| compound | space group | system | observed | theory | remark | mean atomic volume [Å³ per atom] |
|---|---|---|---|---|---|---|
| N1 Na2 Nb1 O6 | R32, no. 155 | at 7.5 GPa | - | SevenNet-l3i5 (machine-learned potential) | - | 12.3 |
| C1 N2 Nb1 W2 | P3m1, no. 156 | - | - | DFT-PBEsol | - | 10.4 |
| Ni1 Ru1 | R-3m, no. 166 | +0.8% biaxial strain in the (0001) plane | - | PET-OMat-S (machine-learned potential) | - | 12.6 |
| ZrSiC2 | P63mc | - | - | MACE-MPA-0 (machine-learned potential) | - | 13.5 |
| ordered Cd0.5Mg0.5S0.75Se0.25 | Pmm2, no. 25 | - | - | DFT (LDA) | - | 23.8 |
| Hf1 N6 Ti5 | C2/m, no. 12 | +1.6% biaxial strain in the (010) plane | - | LAK | - | 10.4 |
| I1 Mg1 S2 Sc1 | I-4m2, no. 119 | - | - | DFT-PBEsol | - | 26.2 |
| orthorhombic platinum silicide | Pnma, no. 62 | - | volume 14.79 Å³/atom (diffraction) | MACE-MPA-0 (machine-learned potential) | - | 15.2 |
| ordered GaSe0.5S0.5 | P3m1, no. 156 | P3m1 order with 33% unlike pairs | - | PBE+D3(BJ) | - | 23.1 |
| Co3 Cu2 | Immm, no. 71 | +0.8% uniaxial strain along [100] | - | DFT (LDA) | - | 10.4 |
| As2 H2 O10 Pb1 Ru2 | C2/m, no. 12 | - | - | PET-OMat-S (machine-learned potential) | not the ground state | 12.2 |
| 8H-zinc sulfide | - | -1.6% biaxial strain in the (0001) plane | unstrained ZnS (8-layer polytype, P63mc): volume 19.71 Å³/atom (diffraction) | PET-OMAD-S (machine-learned potential) | - | 18.8 |